| crystal | space group | case | experimental value | method | volume [Å³/atom] |
|---|---|---|---|---|---|
| Li2O | Fm-3m | at 4.5 GPa | Li2O (Fm-3m) at ambient pressure: volume = 8.18 Å³/atom (diffraction) | DFT-PBE | 8.1 |
| Fe5Ni | C2/m, no. 12 | under uniaxial strain of -1.2% in the [010] direction | - | MEAM (force field) | 11.7 |
| CoNiSi4 | R-3m, no. 166 | - | - | GFN1-xTB (tight binding) | 14.2 |
| TaW2Mo2 | C2/m | -0.8% biaxial strain in the (001) plane | - | PET-OMat-S (machine-learned potential) | 16.2 |
| ordered NaTa0.5Nb0.5O3 | R3, no. 146 | +0.75% (0001) biaxial strain | - | DFT-PBE | 13.5 |
| CsCd4As3 | P4/mmm, no. 123 | - | volume = 27.29 Å³/atom (200 K, diffraction) | PET-MAD-S 1.6 (machine-learned potential) | 28.0 |
| ordered Ga0.25Al0.75N | P-4m2, no. 115 | under 15 GPa | - | PBEsol+D3 | 10.1 |
| SrHfSb6 | Cm, no. 8 | under 6 GPa | - | RPBE | 26.8 |
| cubic perovskite CaMoO3 | - | - | CaMoO3 (Pnma): volume = 11.84 Å³/atom (diffraction) | PW91 | 12.4 |
| InTaO2 | R-3m, no. 166 | under 10 GPa | - | DFT-PBEsol | 12.8 |
| HfGe | Fm-3m, no. 225 | - | - | DFT (LDA) | 18.9 |
| CuIn2 | Fm-3m, no. 225 | - | - | PET-OMat-S (machine-learned potential) | 21.5 |
| TiW2B6 | R-3m | - | - | SevenNet-l3i5 (machine-learned potential) | 8.8 |
| TiMo | Cmmm, no. 65 | - | - | DFT-r2SCAN | 15.9 |
| In3P2As | P3m1, no. 156 | - | - | GFN1-xTB (tight binding) | 27.0 |
| NbMo | Pm-3m, no. 221 | - | - | optB88-vdW | 16.8 |
| ordered W0.5Mo0.5Te2 | Cm, no. 8 | under 2 GPa | - | DFT (LDA) | 23.6 |
| GaScAl2O6 | R3, no. 146 | - | - | PET-MAD-S 1.6 (machine-learned potential) | 9.5 |
| LaPdGa2 | Cmmm | at 9 GPa | - | DFT-PBEsol | 19.1 |
| ordered In0.25Ga0.5Al0.25As | Cm, no. 8 | - | - | DFT (LDA) | 23.5 |
| RbLiTa2O6 | Amm2 | -1% biaxial strain in the (001) plane | - | DFT-PBE | 13.0 |
| TaWTi | P3m1, no. 156 | - | - | PET-OMat-S (machine-learned potential) | 17.4 |
| MnCo | P-6m2 | +1.5% uniaxial strain along [0001] | - | DFT (LDA) | 9.8 |
| orthorhombic tridymite (SiO2) | C222_1, no. 20 | - | volume = 15.08 Å³/atom (diffraction) | DFT-PBE | 15.7 |
| CaCu3Ti4O12 | Im-3, no. 204 | +0.75% (001) biaxial strain | unstrained CaCu3Ti4O12 (Im-3): volume = 10.09 Å³/atom (diffraction) | SevenNet-0 (machine-learned potential) | 10.5 |
| Nb2Sn2S3Se5 | P3m1 | - | - | PBE+D3(BJ) | 21.6 |
| Cu2PH | P-6m2, no. 187 | under 6 GPa | - | DFT-PBEsol | 12.8 |
| ordered Zn0.5Hg0.5S0.5Se0.5 | R3m, no. 160 | +1% (0001) biaxial strain | - | Stillinger-Weber (force field) | 24.3 |
| CsCl-type AgLa | Pm-3m | +2% biaxial strain in the (001) plane | unstrained AgLa (Pm-3m): volume = 26.58 Å³/atom (diffraction) | DFT-PBEsol | 26.5 |
| TaRu2IrO8 | Imm2 | at 10 GPa | - | DFT-r2SCAN | 10.5 |
| bcc K | - | - | volume = 71.77 Å³/atom (66 K, diffraction) | DFT (LDA) | 62.5 |
| zinc blende Si0.5Ge0.5 | F-43m, no. 216 | - | - | DFT (LDA) | 20.6 |